DFT results

Within PBE+D3(BJ), K$_4$Ga$_4$SSe$_7$ [P3m1, no. 156] is found to have a V/N of 29.4 Å³ per atom.

Within EAM (force field), TiTaWMo [Cmm2, no. 35] (-1.6% biaxial strain in the (010) plane) is found to have a V/N of 16.4 Å³ per atom.

RuNi3Si2 [P-3m1] was studied in DFT (PBE), where its V/N equals 11.6 Å³ per atom.

Within r2SCAN meta-GGA, B2 CuZn is found to have a V/N of 12.5 Å³ per atom. Measurements on it find a volume of 12.77 Å³/atom (diffraction).

Within MEAM (force field), MnFe2 [C2/m] (+1.5% biaxial strain in the (001) plane) is found to have a V/N of 12.1 Å³ per atom.

Within DFT (PBE), ordered Hf$_{0.75}$Zr$_{0.25}$O$_2$ [C2/m, no. 12] (-1% biaxial strain in the (001) plane) is found to have a V/N of 12.5 Å³ per atom.

ordered Ga$_{0.75}$Al$_{0.25}$P [Amm2, no. 38] (at 3 GPa) was studied in PBE+D3, where its V/N equals 19.9 Å³ per atom.

B3 AlAs was studied in r2SCAN+D4, where its V/N equals 22.6 Å³ per atom. Measurements on it find a volume of 22.67 Å³/atom (diffraction).

Within DFT-LDA, ordered Cd$_{0.5}$Zn$_{0.5}$O [R3m, no. 160] (+3% biaxial strain in the (10-10) plane) is found to have a V/N of 13.7 Å³ per atom.

BaSrHfGeO$_6$ [F$\bar{4}$3m, no. 216] was studied in SCAN, where its V/N equals 12.6 Å³ per atom.

Within r2SCAN meta-GGA, beta′-ZnAu is found to have a V/N of 15.6 Å³ per atom. As measured, it has a volume of 15.48 Å³/atom (diffraction).

Within revTPSS, cubic perovskite PbSnO3 [Pm-3m] (at 5 GPa) is found to have a V/N of 13.2 Å³ per atom. In the lab, PbSnO3 (Fd-3m) at ambient pressure shows a volume of 15.39 Å³/atom (diffraction).